Q: What does PET-OMAD-S (machine-learned potential) give for a sheet of Ge2Sc2S5?
A: The mean 2D Young's modulus is 130.2 N/m.

Task: estimate the HSE06@PBE result for Be2ZnCdO4 (space group Pm) (-1.5% uniaxial strain along [100], other dimensions held).
Answer: computed bandgap 3.0 eV

Task: estimate the PBEsol result for Sc2In2GaN5 (space group Cm) (+3% shear strain between [100] and [010]).
Answer: computed bandgap 1.7 eV

Q: What does PBE give for Si3CO8 (space group C2/m) (at 4 GPa)?
A: The unit-cell edge length a is 8.635 Å, the b lattice parameter is 5.112 Å, the cell parameter along the c axis is 4.239 Å, the calculated density is 3.983 g/cc, the average nearest-neighbour interatomic distance is 1.653 Å and the smallest first-neighbour distance of silicon is 1.680 Å.

Task: estimate the LDA result for YCo5 (space group P6/mmm) (-0.5% biaxial strain in the (0001) plane).
Answer: net magnetic moment μ 1.1 μB/atom
As measured, unstrained YCo5 (P6/mmm) has a saturation moment per atom of 1.333 μB (4 K, saturation magnetisation).

Q: What does GW (G0W0 from LDA) give for Sn2S3Se (space group P3m1)?
A: The computed bandgap is 1.1 eV.

Task: estimate the PBE result for TiPd (space group Pm-3m) (cell parameters taken from HfPd) (remark: doubtful).
Answer: net magnetic moment μ 0.3 μB/atom

Task: estimate the PBEsol+D3(BJ) result for InAlPSb (space group P-4m2).
Answer: computed min. direct gap 0.234 eV

Q: What does HSE06 give for WMoSe4 (space group P-6m2) (+2.4% biaxial strain in the (0001) plane)?
A: The computed bandgap is 1.1 eV.
In experiments on Mo0.5W0.5Se2 (monolayer, P63/mmc), the optical gap is 1.57 eV (monolayer, 300 K, photoluminescence).

Q: What does SevenNet-0 (machine-learned potential) give for Hf2Zr4CS5 (space group P3m1) (remark: doubtful: it relaxed to a cell whose proportions differ from the given one's by over 8%)?
A: The lowest optical-branch frequency at the BZ center (negative for an imaginary mode) is 34.98 cm^-1.

Task: estimate the PBE result for hexagonal barium titanium sulfide (space group P63/mmc) (-1% axial strain in the [1-100] direction).
Answer: strain averaged over the two transverse directions 0.245 %

Task: estimate the GW (G0W0 from PBE) result for CuAu-ordered AlInAs2 (+0.8% axial strain in the [110] direction).
Answer: computed bandgap 1.2 eV

Task: estimate the LDA result for zinc-blende aluminum antimonide (remark: without LO-TO splitting).
Answer: top zone-centre optical mode 316 cm^-1
In the lab, it shows a highest zone-centre phonon of 319 cm⁻¹ (infrared reststrahlen reflectivity).

Task: estimate the PBEsol result for WMo (space group Ama2).
Answer: ΔHf 0.1 eV/atom

Task: estimate the rSCAN result for a 2D sheet of MoReSe4.
Answer: computed bandgap 0.0 eV

Task: estimate the r²SCAN result for YIn2GaN4 (space group Pmm2) (remark: doubtful).
Answer: average DOS within approximately ±0.2 eV of the Fermi level 0.025 states/eV per atom

Task: estimate the LDA result for 1T-platinum diselenide.
Answer: average DOS within approximately ±0.2 eV of the Fermi level 0.252 states/eV per atom and mean Fermi velocity ⟨vF⟩ 4.771 10⁵ m/s

Q: What does LDA give for MgScS2I (space group I-4m2)?
A: The directionally averaged hole effective mass (harmonic mean) is 0.891 m_0, the Voigt–Reuss–Hill shear modulus is 10.71 GPa, the Young's modulus (Voigt–Reuss–Hill average) is 30.32 GPa, the elastic tensor component C11 is 62.79 GPa and the elastic tensor component C12 is 56.48 GPa.

Q: What does Stillinger-Weber (force field) give for Cd2STe (space group P3m1) (P3m1-type order, 12% pairs of dissimilar atoms)?
A: The volume per atom is 29 Å^3/atom.

Task: estimate the PBE result for Y2Fe15Ga2 (space group R-3m).
Answer: net magnetic moment μ 1.5 μB/atom

Task: estimate the PBE result for lanthanum yttrium oxide (space group P3m1) (+2.4% biaxial (0001) strain at constant perpendicular cell length).
Answer: static k value 32
As measured, LaYO3 (Pnma) has a static permittivity of 29 (film, La2O3 and Y2O3 combined 1:1).

Task: estimate the LDA result for PbSb2Te4 (space group R-3m).
Answer: computed min. direct gap 0.252 eV

Task: estimate the GLLB-SC result for Ga3PAs2 (space group Cm) (uniaxially strained by +2.4% along [001], zero transverse strain).
Answer: directionally averaged hole effective mass (harmonic mean) 0.135 m_0

Q: What does r²SCAN give for RbScCo2F10 (space group Pmma)?
A: The computed lowest unoccupied minus highest occupied band energy on the Brillouin-zone sampling grid (can exceed the band gap, 0 if smaller than 0.1 eV) is 1.11 eV.